DFT results

ordered Si0.5Sn0.5 (No. 216) was studied in DFT (PBEsol) (remark: doubtful: it includes the strain energy of another functional's geometry), where its formation energy equals 0.14 eV atom⁻¹. Within DFT (PBE), Vac_O^0 (next to 1 W) in ordered W0.5Mo0.5O3 (No. 129) (supercell size: 32 atoms, reference: pure elements) (remark: doubtful: it includes the strain energy of another functional's geometry) is found to have a defect formation energy of 2.22 eV. A sheet of TaSnS4 (P2/m) (2 layers) was studied in rev-vdW-DF2, where its cleaving energy equals 0.39 J m⁻². The (100) surface of Al3Sn (I4/mmm) (4.3 Å film) was studied in DFT (PBE), where its density of states within about 0.2 eV of the Fermi energy equals 0.424 states/eV per atom. Within PBE0@PBE, Al2InAs3 (100) (No. 119) (thickness t = 8.2 Å) is found to have an electron affinity of 3.55 eV. Within WC, a film with its surfaces parallel to the (001) planes of PbSe (with a thickness of about 9 Å) is found to have an ionization potential (IP) of 4.54 eV. ordered CuIn0.5Al0.5O2 (11-20) (No. 164) (thickness t = 7.7 Å) was studied in MACE-MPA-0 (machine-learned potential), where its γ_surf equals 0.71 J m⁻². Experiment gives the (111) surface of Cu2O (Pn-3m) an ionisation energy of 5.78 eV ((111) face, 90 K, 6 eV laser photoemission). The (111) surface of cuprite (Cu2O) (thickness t = 10.0 Å) was studied in vdW-DF-C09, where its ionization potential (IP) equals 4.93 eV. Within DFT (PBEsol), ZrSiC2 (11-20) (No. 186) (thickness t = 6.6 Å) is found to have an ionization potential (IP) of 3.55 eV. Vac_Al^0 (9-fold site) in Al3AuCo (No. 156) (supercell size: 30 atoms, reference: pure elements) was studied in DFT (PBE) (remark: doubtful: it includes the strain energy of another functional's geometry), where its defect formation energy equals 2.08 eV. ScPO4 (100) (No. 82) (thickness t = 8.6 Å) was studied in DFT (PBE), where its electron affinity equals 4.18 eV. ordered CuI0.5Br0.5 (No. 115) was studied in GFN1-xTB (tight binding), where its mean atomic volume equals 27.1 Å³/atom. Within PBE0, ordered InTe0.25Se0.25S0.5 (No. 156) (with -1.5% equibiaxial strain parallel to (0001) in the ordered crystal's frame) is found to have a calculated largest spacing between adjacent energy levels near the Fermi level of 1.496 eV and a calculated energy gap between occupied and unoccupied states of 1.496 eV. Within r2SCAN meta-GGA, C_N (site 2 of 5) in Ga6N5P (No. 8) (10% C doping) is found to have an a of 17.42 Å, a b-axis lattice constant of 3.221 Å, a cell length c of 5.423 Å, an average distance from the dopant site to its 4 nearest neighbors of 1.935 Å and a relative variation of the volume per atom of 0.337 %. Within r2SCAN meta-GGA, Cs4PBr (11-20) (No. 166) (thickness t = 12.5 Å) is found to have an ionization potential (IP) of 1.78 eV. Vac_W^0 (site 1 of 2) in ordered W0.8Mo0.2N (No. 187) (40-atom host supercell) was studied in AM05, where its density of states within about 0.4 eV of the Fermi energy equals 0.401 states/eV per atom. Within DFT (PBEsol), In2ScYN4 (No. 47) is found to have an a of 3.284 Å, a b-axis lattice constant of 4.705 Å and a cell length c of 6.584 Å. Within DFT (PBE), Cd_In (site 2 of 2) in cubic In2O3 (1-in-16 replacement) is found to have an a of 10.32 Å, an average distance from the dopant site to its 6 nearest neighbors of 2.296 Å and a relative variation of the volume per atom of 0.574 %. Experiment gives bulk Li2PbGeS4 (I-42m) an optical gap of 2.41 eV (reported as an indirect gap, at an unstated temperature). Within DFT (PBEsol), the (100) surface of Li2PbGeS4 (I-42m) (9.7 Å film) is found to have a calculated electronic band gap of 1.92 eV. Within DFT (PBEsol), the (11-20) surface of SrGe2 (P-3m1) (4.1 Å film) is found to have a γ_surf of 0.72 J m⁻². Within PBE+D3(BJ), Janus SnSSe (P3m1) is found to have a mean atomic volume of 24.0 Å³/atom. In experiments on CrSb2 (I4/mcm), the saturation moment per atom is 0.4 μB (saturation moment). Within r2SCAN meta-GGA, CrSb2 (No. 58) (remark: not the ground state) is found to have a magnetization M of 0.99 μB/atom. Within r²SCAN+D3(BJ), Zn4ScNaN4 (100) (No. 10) (thickness t = 17.3 Å) is found to have a γ_surf of 1.08 J m⁻². Within DFT (PBEsol), TiSi (010) (No. 65) (thickness t = 6.2 Å) is found to have an avg. NN distance rNN of 2.617 Å, a separation of the film's two opposite outermost atomic planes of 4.114 Å and a shortest nearest-neighbor distance of 2.616 Å. In the lab, Pb (Fm-3m) shows a mean surface energy of 0.56 J/m² (generally measured just below melting point). The (0001) surface of hcp Pb (P63/mmc) (8.8 Å film) was studied in WC, where its γ_surf equals 0.49 J m⁻². ordered AlP0.25As0.75 (No. 8) was studied in GFN1-xTB (tight binding), where its mean atomic volume equals 21.5 Å³/atom. Within r2SCAN meta-GGA, H_i^0 in WTaN2 (No. 25) (24-atom host supercell) is found to have a density of states within about 0.4 eV of the Fermi energy of 0.384 states/eV per atom. Al4Ga4PNSb6 (No. 121) was studied in DFT (PBE), where its density of states within about 0.4 eV of the Fermi energy equals 0.110 states/eV per atom. When bulk SiO2 (quartz, P3121) is measured, the band gap is 9.3 eV (single crystal, 298 K, indirect). alpha-quartz SiO2 (0001) (No. 154) (thickness t = 12.7 Å) was studied in HSE06@PBE, where its calculated electronic band gap equals 5.70 eV. The (110) surface of HfZrO4 (I41/a) (7.1 Å film) was studied in DFT (PBEsol), where its electron affinity equals 2.33 eV. Cl substituting for Se (next to 2 Hf and 1 Ti) in a sheet of HfTiSe4 (12.5% Cl) was studied in PBE+SOC (remark: doubtful), where its density of states within about 0.4 eV of the Fermi energy equals 0.368 states/eV per atom. Within PET-MAD-S 1.6 (machine-learned potential), MoW2Nb2 (No. 12) is found to have a lowest ω_opt(Γ) (< 0 if imaginary) of 119.6 cm-1.